{"formula": "MgYPt2", "sg": "Fm-3m", "xc": "HISS", "calculated bandgap energy [eV]": 0.00}
{"formula": "Pb4CdSe2Te3", "sg": "R3m", "xc": "LDA", "average volume per atom [A^3/atom]": 28.9}
{"formula": "BaCdOSe", "sg": "P63mc", "case": "+1.5% biaxial strain in the (0001) plane", "xc": "rMS-RPBEl", "E(ε) − E(0) [meV/atom]": 3.323, "average in-plane stress (tensile positive) [GPa]": 1.316}
{"formula": "W2S3Te", "sg": "P3m1", "case": "-1% uniaxial strain along [11-20]", "xc": "rVV10", "remark": "without LO-TO splitting", "highest-frequency Γ mode without LO–TO splitting [cm-1]": 402}
{"formula": "Ti3Au", "sg": "Cmcm", "xc": "PBEsol", "average volume per atom [A^3/atom]": 16.4, "experiment": "Ti3Au (Pm-3m): volume 17.83 Å³/atom (diffraction)"}
{"formula": "tetragonal YC2", "xc": "OFR2", "density of electronic states g(E) within roughly 0.2 eV on either side of the Fermi level [states/eV per atom]": 0.254, "mean Fermi velocity ⟨v_F⟩ [10⁵ m/s]": 9.376}
{"formula": "LiBC4N4", "sg": "P-43m", "xc": "HSE06", "calculated bandgap energy [eV]": 8.07}
{"formula": "VMnIrNi", "sg": "Pmmm", "case": "-2% uniaxial strain along [100]", "xc": "r²SCAN", "remark": "doubtful", "average volume per atom [A^3/atom]": 12.7}
{"formula": "Cr4Ga", "sg": "I4/m", "xc": "LDA", "average volume per atom [A^3/atom]": 11.3}
{"formula": "CsRbGeF4Br2", "sg": "I-4m2", "xc": "r²SCAN", "formation energy per atom [eV per atom]": -2.44}
{"formula": "HgZn7S6Se2", "sg": "P3m1", "xc": "PBEsol", "minimum optical phonon frequency ω_min at the Γ point (imaginary modes negative) [cm-1]": 22.87}
{"formula": "CsNa4Cl5", "sg": "Immm", "xc": "DD-RSH-CAM+SOC", "calculated E_g^dir [eV]": 8.320}